phenakite-type LiZnAsO4 was studied in a hybrid's calculation of manganese's light (HSE06 ΔSCF on r2SCAN+U's structure, scaled to measurement), where its energy of Mn²⁺'s emission equals 2.359 eV.